Calculated properties

Q: What does G0W0+BSE give for CaTa2O6 (C2/m)?
A: The ground-state direct-exciton binding energy is 1.314 eV, the lowest bright exciton energy is 5.593 eV and the real part of the complex refractive index at 589 nm with excitonic effects is 1.956.

Q: What does AM05 give for VTaZnO6 (#1)?
A: The calculated Eg^dir is 2.616 eV.

Q: What does HSE06+D3(BJ) give for VNIF3 (#2)?
A: The cell volume per atom is 18.6 Å3/atom.

Q: What does N12 give for Sc2CuAsS2 (#119)?
A: The second-order elastic constant C13 is 60.31 GPa, the second-order elastic constant C33 is 77.52 GPa, the second-order elastic constant C44 is 11.42 GPa, the Hill-averaged Poisson ratio is 0.421, the vL (polycrystal) is 4.784 km s⁻¹ and the polycrystalline shear wave velocity is 1.764 km s⁻¹.

Task: estimate the SevenNet-0 (machine-learned potential) result for ZnRh5 (#123).
Answer: incompressibility 194 GPa

Q: What does PBEsol give for Mg2Cu2Sr3P4 (#164)?
A: The formation energy is -0.90 eV per atom.

Task: estimate the r2SCAN+rVV10 result for Ag2Pd3Zn (P4/mmm).
Answer: formation energy -0.28 eV per atom

Task: estimate the HSE06 result for full-Heusler AlFeCo2 (-3.6% uniaxial strain along [001]) (remark: without LO-TO splitting).
Answer: ω_max(Γ) 368 1/cm

Q: What does r²SCAN give for Zn2ZrCd (#123)?
A: The lowest q = 0 optical phonon frequency ν_opt (minus sign if imaginary) is 89.24 1/cm.

Q: What does LAK give for PtCoO2 (R-3m) (at 15 GPa)?
A: The calculated energy gap is 0.00 eV.
When PtCoO2 (delafossite 3R, R-3m) at ambient pressure is measured, the band gap is 0 eV (metallic, no gap).

Task: estimate the HSE03 result for BiSnHf2Sb2 (#8).
Answer: cell volume per atom 24.4 Å3/atom

Task: estimate the r²SCAN result for In3AuCu2Ni3Pd3 (#2).
Answer: average distance from Cu to its 12 nearest neighbors 2.737 Å